Calculated properties

Ni2FeMgC (No. 123), uniaxially strained by -1% along [100] / r²SCAN / magnetization M: 0.39 μB per atom
Fr2MoCuI6 (Fm-3m), at 0.5 GPa / r2SCAN+rVV10 (remark: not the ground state) / magnetization M: 0.30 μB per atom
Ag2AuTi (No. 139) / rSCAN (remark: doubtful: it relaxed to a cell whose proportions differ from the given one's by over 8%) / magnetization M: 0.31 μB per atom
Mn2C (No. 140), in the Mn2B lattice / rSCAN / magnetization M: 1.29 μB per atom
RuLiF6 (No. 149), (11-20) in-plane biaxial strain of +2% / vdW-DF-C09 / magnetization M: 0.38 μB per atom
Al3Fe2Mn (No. 123), external pressure of 4 GPa / PBEsol+SOC / magnetization M: 0.52 μB per atom
NiCu2SiO4 (No. 10), uniaxially strained by +0.8% along [001] / PBE0 / magnetization M: 0.25 μB per atom
In2Ni4Co2BC (No. 139), in the Ir2Ni4In2BC lattice / r²SCAN / magnetization M: 0.29 μB per atom
PdCoMn4 (No. 123) / PBEsol (remark: doubtful) / magnetization M: 0.08 μB per atom
HfCo2Cu (P4/mmm) / LDA / magnetization M: 0.14 μB per atom
Mn2EuP2 (No. 164) / r²SCAN / magnetization M: 2.58 μB per atom
Ir2Mn (No. 65), uniaxially strained by +1.2% along [010] / r²SCAN / magnetization M: 0.93 μB per atom
Ga4Cu2Fe (No. 139), in the FeCu2Al4 lattice / r²SCAN (remark: doubtful: the cells may be in different spin or electronic states, so their differences needn't come from the stated change) / magnetization M: 0.24 μB per atom
CuSbF6 (No. 148) / PBEsol / magnetization M: 0.01 μB per atom
MnAuS2 (No. 166) / r²SCAN (remark: doubtful: it relaxed to a cell whose proportions differ from the given one's by over 8%) / magnetization M: 1.00 μB per atom
CoIrMnGe (No. 216), external pressure of 6 GPa / PBEsol+SOC / magnetization M: 1.24 μB per atom
Co3Mn (No. 166), in the RuCo3 lattice / r²SCAN / magnetization M: 2.31 μB per atom; vs measured: unstrained Co0.75Mn0.25 (alloy, Fm-3m): saturation moment per atom 0.5 μB (magnetisation)
Mn2SrSb2 (No. 164) / PBEsol+SOC (remark: not the ground state) / magnetization M: 1.32 μB per atom
GaMnInF6 (No. 149) / PBEsol0 / magnetization M: 0.56 μB per atom
SnRh2Cr (No. 139) / rev-vdW-DF2 / magnetization M: 0.00 μB per atom
NiCo2Ru2 (No. 10) / HSEsol (remark: doubtful: the cell isn't fully relaxed) / magnetization M: 1.29 μB per atom
AlCuCsF6 (No. 5), in the CsAgAlF6 lattice / v2-sregTM / magnetization M: 0.11 μB per atom
CaCuF6 (R-3), +1.6% biaxial strain in the (0001) plane / WC / magnetization M: 0.12 μB per atom
LiCoBr4 (I-4) / AM05 / magnetization M: 0.00 μB per atom